DFT results

HfTa₂Mo₂C₅ (space group C2/m, #12) (+4.5% shear strain between [100] and [010]) was studied in r2SCAN meta-GGA, where its density of states within about 0.2 eV of the Fermi level equals 0.293 states/eV per atom. Measurements on unstrained FeB (Pnma) find an ordered moment of 1.1 μB (for Fe, 4 K, magnetisation). Within WC, FeB (space group Pnma) (+1.2% uniaxial strain along [010]) is found to have a density of states within about 0.2 eV of the Fermi level of 0.796 states/eV per atom, a spin polarisation near the Fermi level of -78.26 % and a largest spin moment on one atom of 1.162 μB. KCu₄As₂ (space group R3̄m, #166) (+3% biaxial strain in the (0001) plane) was studied in DFT (PBEsol), where its density of states within about 0.2 eV of the Fermi level equals 0.331 states/eV per atom. LuCuSn (space group P6₃mc, #186) was studied in DFT (PBEsol), where its density of states within about 0.2 eV of the Fermi level equals 0.157 states/eV per atom. Within DFT (PBE), Cu2IrGa (space group Fm-3m) (at 5 GPa) is found to have a density of states within about 0.2 eV of the Fermi level of 0.438 states/eV per atom and a mean Fermi velocity of 6.940 10⁵ m/s. Within revTPSS, Ta2NbSi6 (space group C222) is found to have a density of states within about 0.2 eV of the Fermi level of 0.369 states/eV per atom. Within DFT (PBE), Cu₄PdNiSn₂ (space group Pmm2, #25) (-2% biaxial strain in the (001) plane) is found to have a density of states within about 0.2 eV of the Fermi level of 0.379 states/eV per atom. AuInSeTe (space group R3m, #160) (+1.6% uniaxial strain along [0001]) was studied in rVV10, where its density of states within about 0.2 eV of the Fermi level equals 0.247 states/eV per atom and its mean Fermi velocity equals 4.326 10⁵ m/s. FePtNi2 (space group R-3m) was studied in WC, where its density of states within about 0.2 eV of the Fermi level equals 1.065 states/eV per atom, its mean Fermi velocity equals 3.247 10⁵ m/s, its spin polarisation near the Fermi level equals -64.33 % and its largest spin moment on one atom equals 2.740 μB. MnFe₂NiGe₂ (space group P3m1, #156) was studied in r2SCAN+rVV10, where its density of states within about 0.2 eV of the Fermi level equals 0.521 states/eV per atom, its spin polarisation near the Fermi level equals -23.59 % and its largest spin moment on one atom equals 3.259 μB. ZrSnSe4 (space group P-4m2) was studied in DFT (PBE), where its density of states within about 0.2 eV of the Fermi level equals 0.196 states/eV per atom, its elastic constant C11 equals 72.62 GPa, its elastic constant C12 equals 83.54 GPa, its elastic constant C13 equals 32.57 GPa, its elastic constant C33 equals 65.31 GPa and its elastic constant C44 equals -12.48 GPa. Fe₃CoB₂ (space group Fmm2, #42) (+1.6% biaxial strain in the (010) plane) was studied in DFT-LDA, where its density of states within about 0.2 eV of the Fermi level equals 0.773 states/eV per atom, its spin polarisation near the Fermi level equals -1.24 %, its largest spin moment on one atom equals 1.600 μB, its energy relative to the unstrained cell equals 7.013 meV/atom and its mean in-plane stress, positive in tension equals 8.391 GPa. Within vdW-DF, AuCuHg₂Si₂ (space group F222, #22) is found to have a density of states within about 0.2 eV of the Fermi level of 0.385 states/eV per atom. Within DFT (PBE), LiAgAl₂Si₂ (space group P3̄m1, #164) is found to have a density of states within about 0.2 eV of the Fermi level of 0.165 states/eV per atom. Within WC, α-SnO (space group P4/nmm) (-1.2% biaxial strain in the (001) plane) is found to have a density of states within about 0.2 eV of the Fermi level of 0.058 states/eV per atom. Within DFT (PBEsol), VTaHfC₃ (space group P3m1, #156) is found to have a density of states within about 0.2 eV of the Fermi level of 0.279 states/eV per atom, a Drude plasma energy (mean over directions) of 3.835 eV, a Drude plasma energy (in the basal plane) of 3.947 eV, a Drude plasma energy (along c) of 3.602 eV, a resistivity times mean free path, ρλ (mean over directions) of 16.89 10⁻¹⁶ Ω m² and a resistivity times mean free path, ρλ (in the basal plane) of 15.74 10⁻¹⁶ Ω m². Within AM05, RhCuAl₂ (space group Fm3̄m, #225) is found to have a density of states within about 0.2 eV of the Fermi level of 0.351 states/eV per atom and a mean Fermi velocity of 8.486 10⁵ m/s. InSn (space group P6₃/mmc, #194) (-0.5% biaxial strain in the (11-20) plane) was studied in DFT (PBEsol) (remark: doubtful), where its density of states within about 0.2 eV of the Fermi level equals 0.552 states/eV per atom and its mean Fermi velocity equals 10.75 10⁵ m/s. δ-Al₃Ni₂ (+0.8% uniaxial strain along [0001]) was studied in DFT (PBE), where its density of states within about 0.2 eV of the Fermi level equals 0.269 states/eV per atom, its energy relative to the unstrained cell equals 0.750 meV/atom and its uniaxial stress, positive in tension equals 2.118 GPa. Within optB86b-vdW, Pd₂CoNiGe₂ (space group P6̄m2, #187) is found to have a density of states within about 0.2 eV of the Fermi level of 0.587 states/eV per atom. A15 Nb₃Ir was studied in TPSS, where its density of states within about 0.2 eV of the Fermi level equals 0.654 states/eV per atom. Within DFT (PBE), ScFe5 (space group P6/mmm) (at 6 GPa) is found to have a density of states within about 0.2 eV of the Fermi level of 0.902 states/eV per atom, a spin polarisation near the Fermi level of 8.21 % and a largest spin moment on one atom of 1.920 μB. TaRu₃ (space group Pm3̄m, #221) was studied in DFT (PBEsol), where its density of states within about 0.2 eV of the Fermi level equals 1.095 states/eV per atom and its mean Fermi velocity equals 4.921 10⁵ m/s. Within DFT-LDA, Ta₂NbC₃ (space group P6̄m2, #187) is found to have a density of states within about 0.2 eV of the Fermi level of 0.827 states/eV per atom. WReSe₄ (space group P6̄m2, #187) was studied in r2SCAN meta-GGA, where its density of states within about 0.2 eV of the Fermi level equals 0.558 states/eV per atom. body-centered cubic rubidium (+2% uniaxial strain along [001]) was studied in r2SCAN+D3(BJ), where its density of states within about 0.2 eV of the Fermi level equals 0.820 states/eV per atom, its mean Fermi velocity equals 8.158 10⁵ m/s, its energy relative to the unstrained cell equals -0.199 meV/atom and its uniaxial stress, positive in tension equals -0.017 GPa. Within DFT-LDA, Li2NiAs2 (space group Cmcm) is found to have a density of states within about 0.2 eV of the Fermi level of 0.211 states/eV per atom. W₂Nb₃ (space group Fmmm, #69) (-1% biaxial strain in the (001) plane) was studied in DFT (PBEsol), where its density of states within about 0.2 eV of the Fermi level equals 0.744 states/eV per atom, its energy relative to the unstrained cell equals 3.392 meV/atom and its mean in-plane stress, positive in tension equals -3.197 GPa. Within DFT-LDA, LiCd3 (space group Fm-3m) (at 3 GPa) is found to have a density of states within about 0.2 eV of the Fermi level of 0.249 states/eV per atom and a mean Fermi velocity of 13.38 10⁵ m/s. Ga2CO (space group P3m1) was studied in AM05, where its density of states within about 0.2 eV of the Fermi level equals 0.124 states/eV per atom. BaNi2P2 (space group I4/mmm) was studied in DFT (PBE), where its density of states within about 0.2 eV of the Fermi level equals 0.737 states/eV per atom. Within AM05, cubic zirconium carbide is found to have a density of states within about 0.2 eV of the Fermi level of 0.154 states/eV per atom and a mean Fermi velocity of 5.610 10⁵ m/s.